First-principles data

Calculations on AlGeP (P3m1) with optPBE-vdW yield a formation energy from the elements of -0.43 eV per atom. With HSE06+D3(BJ), we obtain for Zr2SiAsTe2 (P-4m2) (on the lattice of Zr2GeAsTe2) (remark: without LO-TO splitting) a highest phonon wavenumber at q = 0 (without LO–TO splitting) of 344 1/cm. Calculations on BeCdHgS3 (P3m1, trigonal) with PET-OMat-S (machine-learned potential) yield a bulk elastic modulus of 58 GPa. With BEEF-vdW, we obtain for Li2MgGa (Fm-3m, cubic) (remark: without LO-TO splitting) a highest phonon wavenumber at q = 0 (without LO–TO splitting) of 430 1/cm. With DFT-PBEsol, we obtain for MgLa2HfO6 (C2/m, monoclinic) an atomic volume of 12.9 Å^3/atom. With DFT-HSE06, we obtain for tetragonal GeP (I4mm, tetragonal) an electronic density of states near the Fermi level (within about 0.4 eV) of 0.206 states/eV per atom. Calculations on ordered Sc0.75Al0.25N (Pm-3m, cubic) (-2.25% axial strain in the [001] direction) with vdW-DF-C09 yield a calculated minimum direct band gap of 0.199 eV. With DFT-PBEsol, we obtain for Sc2HfAlN (P4/mmm) (on the lattice of Sc2TiAlN) an electronic density of states near the Fermi level (within about 0.2 eV) of 0.493 states/eV per atom, an isotropically averaged Drude plasma energy of 4.263 eV, a ħω_p,ab of 4.441 eV, a Drude plasma energy ħω_p along the c axis of 3.882 eV, a ⟨ρλ⟩ (orientational average) of 12.79 10⁻¹⁶ Ω m² and a ρλ figure of merit for basal-plane transport of 11.73 10⁻¹⁶ Ω m². With DFT-r2SCAN, we obtain for YPt2Pd (P4/mmm, tetragonal) a unit-cell edge length a of 4.065 Å, a c lattice constant of 4.160 Å, a ρ of 14.14 g/cc and an avg. NN distance rNN of 2.875 Å. Calculations on BaSrCdCl6 (Imm2, orthorhombic) with DFT-HSE06 yield a formation energy from the elements of -2.13 eV per atom. Calculations on ordered Cd0.6Zn0.4Se0.4Te0.6 (Imm2, orthorhombic) with HSE12+SOC yield an atomic volume of 29.9 Å^3/atom. Calculations on In2Ga5N4As3 (Cm, monoclinic) with DFT-r2SCAN yield an atomic volume of 16.7 Å^3/atom. With MACE-MPA-0 (machine-learned potential), we obtain for PbNb2O6 (C2/m, monoclinic) a formation energy from the elements of -2.47 eV per atom. With GW (G0W0 from PBE), we obtain for KLiTe (P4/nmm, tetragonal) a calculated minimum direct band gap of 3.872 eV. Calculations on Pd3PtAg2S6 (P-3m1, trigonal) (at p = 4 GPa) with DFT-HSE06 (remark: without LO-TO splitting) yield a highest phonon wavenumber at q = 0 (without LO–TO splitting) of 364 1/cm. With vdW-DF-C09, we obtain for Au2AgIn (C2/m, monoclinic) a calculated bandgap energy of 0.00 eV. With DFT-PBEsol, we obtain for BeGeAs2 (I-42d, tetragonal) a formation energy from the elements of -0.16 eV per atom. Calculations on ordered Sn0.25Si0.75 (Pmma, orthorhombic) (-1% axial strain in the [001] direction) with DFT-r2SCAN yield an atomic volume of 23.2 Å^3/atom. With MACE-MPA-0 (machine-learned potential), we obtain for ordered Cd0.25Zn0.75Te0.25S0.25Se0.5 (Amm2, orthorhombic) a formation energy from the elements of -0.58 eV per atom. With DFT-PBEsol, we obtain for LiAgAl2S4 (I-4, tetragonal) a conduction-band effective mass of 0.27 m₀. Calculations on In3Ga3Sb2P4 (Cm, monoclinic) (biaxially strained by +1.6% in the (001) plane) with CHGNet 0.3.0+D3(BJ) (machine-learned potential) (remark: without LO-TO splitting) yield a highest phonon wavenumber at q = 0 (without LO–TO splitting) of 267 1/cm. With DFT-r2SCAN, we obtain for rocksalt CaTe an atomic volume of 32.6 Å^3/atom. When it is measured, the volume is 31.93 Å³/atom (diffraction). With DFT (LDA), we obtain for AlB (R3m, rhombohedral) an electronic density of states near the Fermi level (within about 0.2 eV) of 0.196 states/eV per atom and an average electron speed at the Fermi level of 11.44 10⁵ m/s. Calculations on Sc6CuP2 (P-62m, hexagonal) with DFT-PBEsol yield an electronic density of states near the Fermi level (within about 0.2 eV) of 1.370 states/eV per atom, a DOS spin polarization near EF of -3.12 %, an isotropic shear modulus μ (Hill approximation) of 48.30 GPa, an aggregate Young's modulus Y (VRH) of 123.0 GPa, a c11 of 158.5 GPa and a c12 of 73.88 GPa.